DFT results

orthorhombic ordered Cs0.5Rb1.5PF5 (Pmm2) by HSE06 => calculated energy band gap 5.7 eV
cubic perovskite GeTiO3 by HSE06 => calculated energy band gap 3.2 eV
cubic BaTiO3 (Pm-3m) by PET-MAD-S 1.6 (machine-learned potential) => V/N 13 Å3/atom [measured: volume 12.89 Å³/atom (diffraction)]
cubic MoAl12 (Im-3) by LDA (VWN) => mean density of states in a window of roughly ±0.4 eV centred on E_F 0.339 states/eV per atom
monoclinic HfZrB (P2/m), -1.6% isotropic strain within the (001) plane by r²SCAN => unit-cell parameter a 5.429 Å, lattice parameter b 3.130 Å, lattice parameter c 11.57 Å, density ρ 9.593 g/cc, average nearest-neighbour interatomic distance 2.467 Å, shortest Zr–neighbor distance in the first coordination shell 2.512 Å
Hf2Si (I4/mcm) by r²SCAN => unit-cell parameter a 6.551 Å, lattice parameter c 5.162 Å, density ρ 11.54 g/cc, average nearest-neighbour interatomic distance 2.720 Å [measured: a = 6.553, c = 5.186 Å (Al2Cu type), density 11.7 g/cm³ (tetragonal, calculated from lattice constants)]
tetragonal MgHf4Co5 (P4/mmm) by r²SCAN (remark: doubtful: two programs disagree under PBEsol) => refractive index at a wavelength of 589 nm 3.316, imaginary part of the refractive index at 589 nm 2.358, refractive index at a wavelength of 193 nm 1.576, imaginary part of the refractive index at 193 nm 2.652
monoclinic ordered In0.4Ga0.6P (Cm), [010] axis strained uniaxially by +1.2% by GFN1-xTB (tight binding) => V/N 24 Å3/atom
tetragonal LaRu2In2B (P4/mmm) by PET-OMat-S (machine-learned potential) (remark: without LO-TO splitting) => ω_max(Γ) 443 cm⁻¹
orthorhombic ordered AlP0.25As0.75 (Amm2), at the lattice parameters of Ga4PAs3 by r²SCAN => average electron effective mass 0.31 mₑ
Pt5AgP (P4/mmm) by PBEsol => mean density of states in a window of roughly ±0.2 eV centred on E_F 0.768 states/eV per atom, VRH shear modulus G 64.08 GPa, Hill Young's modulus E_H 176.4 GPa, second-order elastic constant C11 302.9 GPa, second-order elastic constant C12 234.2 GPa, second-order elastic constant C13 185.7 GPa
monoclinic CaCu3Si2 (C2/m) by r²SCAN => smallest separation between any copper atom and another atom 2.323 Å